Simulation summary

DFT-r2SCAN gives hexagonal CaGeZn (P63/mmc) an average volume per atom of 21.6 Å³/atom. DFT-PBEsol predicts that monoclinic Cd3FI2P (Pm) has an average volume per atom of 31.7 Å³/atom. DFT-PBEsol predicts that rhombohedral Al4AsInSb4 (R3m) (uniaxial strain ε = -1.5% along [11-20]) has an average volume per atom of 28.7 Å³/atom. rev-vdW-DF2 predicts that orthorhombic Br3CsK2 (Immm) (at 6 gigapascals) has an average volume per atom of 31.8 Å³/atom. HSE12s predicts that Ta4Pd (I4/mmm) has an average volume per atom of 17.4 Å³/atom. DFT-PBEsol gives tetragonal AlN2Sc (P4/nmm) (at 1.5 gigapascals) an average volume per atom of 9.8 Å³/atom. DFT-PBEsol gives orthorhombic InLa6Tl3 (Pmm2) an average volume per atom of 31.1 Å³/atom. r²SCAN+D3(BJ) predicts that cubic Cs3H4K (Pm-3m) has an average volume per atom of 29.8 Å³/atom. PET-OMat-S (machine-learned potential) predicts that hexagonal Hf2NTl (P63/mmc) has an average volume per atom of 17.2 Å³/atom. SevenNet-l3i5 (machine-learned potential) gives rhombohedral Al9SrY2 (R-3m) an average volume per atom of 20.6 Å³/atom. DFT-HSE06 gives tetragonal AgAu2Zn (P4/mmm) (at 4 gigapascals) an average volume per atom of 16.2 Å³/atom. Experiment gives BeO (P42/mnm) at ambient pressure a volume of 6.97 Å³/atom (diffraction). DFT-PBEsol gives β-beryllium oxide (at 2.5 gigapascals) an average volume per atom of 7.1 Å³/atom. SG4 predicts that tetragonal Pt2RuZr3 (P4/mmm) has an average volume per atom of 17.8 Å³/atom. DFT-PBEsol predicts that tetragonal CuK5O2Te (P4/mmm) has an average volume per atom of 28.2 Å³/atom. DFT-HSE06 predicts that orthorhombic Al5MoTi2 (Pmmm) has an average volume per atom of 15.5 Å³/atom. DFT-PBEsol predicts that tetragonal Cl4Cs2I2Te (I4/mmm) has an average volume per atom of 35.8 Å³/atom.